Compound & Space group & Case & measured & Method & Remark & Highest Γ-point phonon frequency [cm^-1] \\
\hline
MoSSe & P21/m & on the lattice of SnSSe & MoSSe (Janus 2H-type monolayer, P3m1): highest zone-centre phonon 444 cm⁻¹ (monolayer, 10 K, Raman) & rVV10 & without LO-TO splitting & 257 \\
tetragonal VIr$_2$Zn & P4/mmm & under an applied pressure of 8 GPa & - & HSE & without LO-TO splitting & 318 \\
trigonal ScYAlN$_3$ & P$\bar{3}$m1 & - & - & PET-OMAD-S (machine-learned potential) & without LO-TO splitting & 683 \\
rhombohedral V$_3$IrGeSi$_3$ & R3 & - & - & HSE & without LO-TO splitting & 442 \\
TaNb3Mo4 & Pmmm & +1.6% uniaxial strain along [010] & - & r²SCAN & without LO-TO splitting & 253 \\
rhombohedral BaVF$_6$ & R$\bar{3}$m & - & - & AM05 & without LO-TO splitting & 608 \\
cubic TaCr$_2$Mn & F$\bar{4}$3m & +1.2% biaxial strain parallel to (111) & - & r²SCAN & without LO-TO splitting & 291 \\
CdO & Fm-3m & +2.4% biaxial strain in the (001) plane, other dimensions held & unstrained CdO (rocksalt, Fm-3m): highest zone-centre phonon 262 cm⁻¹ (infrared measurements) & r²SCAN & without LO-TO splitting & 266 \\